Simulation summary

With PBE+D3, we obtain for Ni3TeO6 (R3) (remark: D3 may have made this false) a ΔHf of -0.8 eV/atom. Experimentally, it has a formation enthalpy of -1265 kJ/mol (powder, 298 K, transpiration vapour pressure).
With rev-vdW-DF2, we obtain for Yb2Ti2O7 (Fd-3m) an a-axis lattice constant of 10.059 angstrom. Experimentally, Yb2Ti2O7 (Fd-3m) has a = 10.03 Å (cubic pyrochlore, 300 K, powder X-ray diffraction).
With revTPSS, we obtain for ZnAl2O4 spinel an a-axis lattice constant of 8.122 angstrom. Experimentally, it has a = 8.085 Å (gahnite, spinel, 299 K, X-ray diffraction).
With BEEF-vdW, we obtain for Sc5Sn3 (P63/mcm) an a-axis lattice constant of 8.468 angstrom and a length of lattice vector c of 6.091 angstrom. Experimentally, Sc5Sn3 (P63/mcm) has a = 8.35, c = 6.055 Å (diffraction).
With r2SCAN+D4, we obtain for Ca4PrO(BO3)3 (Cm) an a-axis lattice constant of 8.118 angstrom, a lattice parameter b of 15.957 angstrom, a length of lattice vector c of 3.608 angstrom and a crystallographic angle β of 101.38 deg. In the lab, it shows a = 8.135, b = 16.067, c = 3.602 Å (295 K, powder XRD, on the paper's own axes).
Calculations on Ca2N (R-3m) with DFT-PBE yield a compression modulus of 34 GPa. Measurements on it find a bulk modulus of 48.9 GPa (powder, synchrotron XRD in a diamond anvil cell without pressure medium).
With G₀W₀@r2SCAN, we obtain for Tl3TaS4 (I-43m) (on the r2SCAN+rVV10 structure) a calculated band-gap energy of 3.6 eV. In experiments on it, the band gap is 2.7 eV (optical absorption edge).
Calculations on cristobalite-type BPO4 (I-4) with PBE+D3 yield an ε∞ of 2.65. In the lab, BPO4 (I-4) shows an electronic permittivity of 2.7 (tetragonal I-4, single crystal, in the basal plane, 300 K, FTIR reflectivity).
Calculations on NaBrO3 (P213) with r2SCAN+D3 yield a volume per atom of 15 Å³/atom. In experiments on it, the volume is 15.09 Å³/atom (diffraction).
With MS2, we obtain for A15-type V3Ge a volume per atom of 13 Å³/atom. When it is measured, the volume is 13.61 Å³/atom (diffraction).
Calculations on TiP-type MoC with DFT-r2SCAN yield an elastic constant C33 of 500 GPa, an elastic constant C44 of 150 GPa and an elastic constant C66 of 185 GPa.
With DFT-PBEsol, we obtain for CsGdHgSe3 (Cmcm) a calculated minimum direct band gap of 1.36 eV. In the lab, CsGdHgSe3 (Cmcm) shows a band gap of 2.53 eV (orthorhombic, single crystal, (001) face).